compound & space group & case & functional & result & experiment \\
\hline
Nb2O5 (010) surface & Cmcm & - & r2SCAN meta-GGA & surface energy 0.5 J/m2 & - \\
ZrTaN3 & Pnma & - & HSE06 hybrid DFT & net moment 0.0 μB/atom & - \\
Fe2TiAl & Fm-3m & - & r2SCAN meta-GGA & volume 12 Å³/atom & - \\
SrYSi4N7 & P63mc & - & HSE06 hybrid DFT & volume 12 Å³/atom & volume = 11.57 Å³/atom (diffraction) \\
Hf6Cu7Zn16 (331) surface & Fm-3m & - & r²SCAN+rVV10 & surface energy 2.0 J/m2 & - \\
NaMg3Al8 & P3m1 & - & r2SCAN meta-GGA & volume 19 Å³/atom & - \\
Mn4N3 & I4/mmm & - & r2SCAN meta-GGA & largest atomic moment 3.33 μB; magnetisation 0.13 T; size of the spin polarisation at Fermi level 47 %; lead of parallel spins over the best other order -198 meV per magnetic atom & - \\
Mn2Pd4AlSn & R-3m & - & r2SCAN meta-GGA & density 9.16 g/cm³; energy above competing phases 9 meV/atom; cohesive energy 4.34 eV/atom; states at Fermi level 0.33 per eV per atom & - \\
Th3AsSe2 & C2/c & - & r²SCAN+rVV10 & energy of the cheapest swap of two unlike atoms 6.90 eV & - \\
B3 ZnO & - & - & HSE06 hybrid DFT & energy of formation -1.5 eV/atom & ZnO (zincite, P63mc): formation enthalpy = -348.3 kJ/mol (298 K) \\
MgBeSe2 & I-42d & Sb on Se's site & the study of a defect (r²SCAN, against HSE06's band edges) & defect's formation energy in mid-gap, under the growth that favours it 1.60 eV & - \\
Bi2O2(TeO3) & Aem2 & - & r2SCAN meta-GGA & density-of-states mass of the electrons 0.99 mₑ; density-of-states mass of the holes 2.04 mₑ; electrons' least distance to the next band, among the states near their edge 0.80 eV; electron mass in the lightest direction 0.54 mₑ; electron mass in the heaviest direction 3.45 mₑ; distance from the electrons' edge to the other spin's 0.00 eV & - \\